SiO2 (C222): calculated and measured properties

Volume
- calculated, r2SCAN: 17.45 Å³/atom
- experiment: 17.31 Å³/atom (diffraction)